## body-centered tetragonal ZnO
GGA-PBEsol results
elastic constant C33: 231.4 GPa
elastic constant C44: 31.14 GPa
Poisson's ratio (Hill average): 0.387
longitudinal speed of sound in a polycrystal: 5.681 km/s
transverse speed of sound in a polycrystal: 2.439 km/s
elastic Debye temperature: 354.5 K
experiment: ZnO (P63mc): Poisson's ratio 0.345 (isotropic average of measured elastic constants), longitudinal speed of sound 6.4 km/s (300 K), transverse speed of sound 2.86 km/s (298 K); ZnO (wurtzite, P63mc): Debye temperature 400 K (300 K)

## Ag3IBr2 (P-3m1)
GGA-PBE results
elastic constant C33: 46.82 GPa
elastic constant C44: 9.34 GPa

## Cu2GaAlO4 (P-3m1)
GGA-PBEsol results
elastic constant C33: 538.9 GPa
elastic constant C44: 34.90 GPa

## Cd2SSe (P-4m2)
RPBE results
elastic constant C33: 59.93 GPa
elastic constant C44: 23.41 GPa
Poisson's ratio (Hill average): 0.352
longitudinal speed of sound in a polycrystal: 3.812 km/s
transverse speed of sound in a polycrystal: 1.821 km/s
elastic Debye temperature: 199.6 K

## BiSbSeTe2 (R3m)
optB88-vdW results
elastic constant C33: 33.00 GPa
elastic constant C44: 18.55 GPa

## BN (P-6m2)
LDA results
elastic constant C33: 41.93 GPa
elastic constant C44: 8.18 GPa

## Ga4Te3Se (P3m1)
PBE+D3(BJ) results
elastic constant C33: 37.43 GPa
elastic constant C44: 10.09 GPa
Poisson's ratio (Hill average): 0.244

## Sr2BN2Cl (R-3m)
GGA-PBEsol results
elastic constant C33: 75.42 GPa
elastic constant C44: 11.72 GPa
Poisson's ratio (Hill average): 0.348
longitudinal speed of sound in a polycrystal: 4.670 km/s
transverse speed of sound in a polycrystal: 2.256 km/s
elastic Debye temperature: 277.0 K

## V3S2 (R32)
GGA-PBE results
elastic constant C33: 268.0 GPa
elastic constant C44: 49.72 GPa
Drude plasma energy (mean over directions): 2.386 eV
Drude plasma energy (in the basal plane): 2.004 eV
Drude plasma energy (along c): 3.008 eV
resistivity times mean free path, ρλ (mean over directions): 14.02 10⁻¹⁶ Ω m²

## CuGa5S8 (P-42m)
GGA-PBEsol results
elastic constant C33: 70.60 GPa
elastic constant C44: 36.64 GPa
Poisson's ratio (Hill average): 0.251
longitudinal speed of sound in a polycrystal: 4.769 km/s
transverse speed of sound in a polycrystal: 2.750 km/s
elastic Debye temperature: 332.7 K

## SnSi5 (I-4m2)
LDA results
elastic constant C33: 142.2 GPa
elastic constant C44: 66.83 GPa

## Cd3SSe2 (I-4m2)
revPBE+D3(BJ) results
elastic constant C33: 60.67 GPa
elastic constant C44: 17.08 GPa
Poisson's ratio (Hill average): 0.396
longitudinal speed of sound in a polycrystal: 3.616 km/s
transverse speed of sound in a polycrystal: 1.501 km/s
elastic Debye temperature: 167.3 K

## rutile HfO2 (P42/mnm)
r²SCAN results
elastic constant C33: 488.3 GPa
elastic constant C44: 109.4 GPa
Poisson's ratio (Hill average): 0.294
experiment: HfO2 (phase not stated): Poisson's ratio 0.25 (bulk value)

## LuLaO3 (P3m1)
GGA-PBEsol results
elastic constant C33: 156.2 GPa
elastic constant C44: 71.02 GPa
Poisson's ratio (Hill average): 0.390
longitudinal speed of sound in a polycrystal: 4.609 km/s
transverse speed of sound in a polycrystal: 1.957 km/s
elastic Debye temperature: 271.4 K

## CdI2-type HfSe2
optB88-vdW results
elastic constant C33: 46.75 GPa
elastic constant C44: 13.94 GPa
Poisson's ratio (Hill average): 0.223

## K2BaS2 (P-3m1)
GGA-PBE results
elastic constant C33: 30.70 GPa
elastic constant C44: 15.79 GPa
Poisson's ratio (Hill average): 0.279
longitudinal speed of sound in a polycrystal: 3.897 km/s
transverse speed of sound in a polycrystal: 2.157 km/s
elastic Debye temperature: 222.3 K

## MgCl2 (P63/mmc)
GGA-PBEsol results
elastic constant C33: 143.0 GPa
elastic constant C44: 15.14 GPa

## Li6O2ClBr (P4/mmm)
PBEsol+D3(BJ) results
elastic constant C33: 108.9 GPa
elastic constant C44: 51.65 GPa
Poisson's ratio (Hill average): 0.185
longitudinal speed of sound in a polycrystal: 6.613 km/s
transverse speed of sound in a polycrystal: 4.112 km/s
elastic Debye temperature: 599.8 K

## AlSrGeH (P3m1)
GGA-PBE results
elastic constant C33: 62.45 GPa
elastic constant C44: 36.01 GPa
Poisson's ratio (Hill average): 0.183
longitudinal speed of sound in a polycrystal: 5.011 km/s
transverse speed of sound in a polycrystal: 3.121 km/s
elastic Debye temperature: 377.2 K

## HgZnTe2 (P-4m2)
PBEsol+U results
elastic constant C33: 60.79 GPa
elastic constant C44: 25.28 GPa
Poisson's ratio (Hill average): 0.325
longitudinal speed of sound in a polycrystal: 3.170 km/s
transverse speed of sound in a polycrystal: 1.613 km/s
elastic Debye temperature: 171.5 K

## Cd4YPO4 (P4/mmm)
r²SCAN results
elastic constant C33: 153.2 GPa
elastic constant C44: 32.60 GPa

## w-BAs
MS2 results
elastic constant C33: 395.4 GPa
elastic constant C44: 115.6 GPa

## Al2PAs (R3m)
LDA results
elastic constant C33: 159.6 GPa
elastic constant C44: 38.81 GPa

## BaSrHf2O6 (P4/mmm), on the lattice of BaSrTi2O6
GGA-PBE results
elastic constant C33: 601.5 GPa
elastic constant C44: 93.89 GPa
Poisson's ratio (Hill average): 0.296
longitudinal speed of sound in a polycrystal: 7.307 km/s
transverse speed of sound in a polycrystal: 3.932 km/s
elastic Debye temperature: 560.6 K